Computed values

| compound | space group | system | expt. | theory | result |
|---|---|---|---|---|---|
| BiInO<sub>4</sub> | P2/c | - | - | r2SCAN+rVV10 | ρ 8.28 g/cm^3; ΔE vs. competing phases 21 meV per atom; atomization energy per atom 4.10 eV atom⁻¹ |
| Zr<sub>4</sub>Zn<sub>2</sub>O | C2/m | (100) slab | - | r2SCAN meta-GGA | surface energy per unit area 1.6 J m⁻² |
| half-Heusler LiMgAs | - | - | - | r2SCAN meta-GGA | G-modulus 6 GPa; tensile modulus 17 GPa |
| V<sub>3</sub>W<sub>2</sub> | P4<sub>2</sub>/mnm | - | - | r2SCAN meta-GGA | ρ 11.92 g/cm^3; ΔE vs. competing phases 71 meV per atom; atomization energy per atom 5.99 eV atom⁻¹; density of states at the Fermi level 0.79 per eV per atom |
| YInSe<sub>2</sub> | R-3m | (0001) slab | - | r2SCAN+rVV10 | surface energy per unit area 0.2 J m⁻² |
| rutile manganese(II) fluoride | - | - | - | PBEsol+DMFT at 600 K | magnetic-ion contribution to the states at the poorer edge of that gap 0.00 % |
| B33 HfNi | - | - | - | r2SCAN meta-GGA | compression modulus 162 GPa |
| Cu<sub>9</sub>S<sub>5</sub> | R-3m | - | volume 15.33 Å³/atom (diffraction) | DFT (PBEsol) | atomic volume 14 A^3/atom |